Calculations on CdAuNaSiS₂Se₂ in P1 with DFT (PBEsol) yield a formation energy of -0.54 eV/atom. Calculations on barium hexafluorozirconate in Fm$\bar{3}$m with PET-MAD-S 1.6 (machine-learned potential) (remark: without LO-TO splitting) yield a highest zone-center phonon frequency of 601 cm-1. Calculations on In$_2$H$_2$O$_2$SeS in Pm with DFT (LDA) (remark: doubtful: it includes the strain energy of another functional's geometry) yield a formation energy of -1.13 eV/atom. Calculations on Ba$_4$SbI$_2$Cl$_3$ in Cm with r2SCAN+D3(BJ) yield a hole mass (harmonic mean over directions) of 0.695 m_e. Calculations on Y$_2$Rh$_3$Ge in R$\bar{3}$m with BEEF-vdW yield a computed band gap of 0.00 eV. With BEEF-vdW, we obtain for Mg$_2$Zn$_3$HgO$_6$ in C2 a formation energy of -1.56 eV/atom. Calculations on La$_2$MgScNi$_4$Ga$_4$ in C2/m with hybrid DFT (HSE06) yield a computed band gap of 0.00 eV. Calculations on Cu$_2$As in Fm$\bar{3}$m with SCAN yield a computed band gap of 0.00 eV. Calculations on ScAgZrS$_4$ in Imma with hybrid DFT (HSE06) yield a computed band gap of 1.39 eV. With DFT (r2SCAN), we obtain for CrCu$_2$Pd in P4/mmm (cell parameters taken from CrPt$_2$Pd) a net magnetic moment of 1.08 μB/atom. With DD-RSH-CAM, we obtain for Y$_2$TeSeF$_2$ in C2/m a computed smallest direct gap of 2.046 eV. With PET-OMat-S (machine-learned potential), we obtain for BiSe2 in Ibam (remark: doubtful; without LO-TO splitting) a highest zone-center phonon frequency of 140 cm-1. With LDA (VWN), we obtain for MnIr2 in Cmmm (+3.6% uniaxial strain along [010]) a net magnetic moment of 0.81 μB/atom. Calculations on Na$_4$BeAs$_2$ in R$\bar{3}$m with vdW-DF3-opt1 yield a computed band gap of 0.62 eV. Calculations on HfTiSi in P4/nmm with PET-OMat-S (machine-learned potential) yield a lowest optical phonon at the zone centre (negative if imaginary) of 98.85 cm⁻¹. Calculations on Hf$_2$Ti$_3$VIn$_2$C$_2$ in Fmmm with DFT (r2SCAN) yield a volume of 15.9 Å³/atom. With DD-r2SCANH, we obtain for boron monoselenide in R$\bar{3}$m a computed band gap of 2.85 eV. With DFT (r2SCAN), we obtain for LaPd$_2$Au in R$\bar{3}$m a volume of 21.3 Å³/atom. With SCAN, we obtain for Ga7P2As2Sb3 in R3m a computed band gap of 0.00 eV. With HSEsol, we obtain for LuAl$_2$N$_3$ in Imm2 (remark: without LO-TO splitting) a highest zone-center phonon frequency of 716 cm-1. With r2SCAN+rVV10, we obtain for Pt3SSe2Te3 in P3m1 a formation energy of -0.39 eV/atom. With DFT (r2SCAN), we obtain for TiTa$_5$C$_3$ in R3 a formation energy of -0.74 eV/atom. With LDA (VWN), we obtain for Cu$_3$AuAg$_8$ in C2/m (remark: doubtful: it includes the strain energy of another functional's geometry) an energy of mixing from AuAg2 and CuAg2 in the Immm structure of 20.57 meV/atom. With r2SCAN+D3(BJ), we obtain for white P in P-1 (at 1.5 GPa) a lattice constant a of 5.299 Å, a lattice constant b of 10.37 Å, a lattice constant c of 10.49 Å, a density of 2.220 g/cm³, a mean distance to the nearest neighbour of 2.184 Å and a shortest distance from P to its first shell of neighbours of 2.181 Å. Measurements on P (P-1) find a = 5.479, b = 10.786, c = 10.962 Å (on the paper's own axes). Measurements on P (β white, P-1) at ambient pressure find a density of 1.88 g/cm³ (low-temperature phase, actual measurement temperature unclear).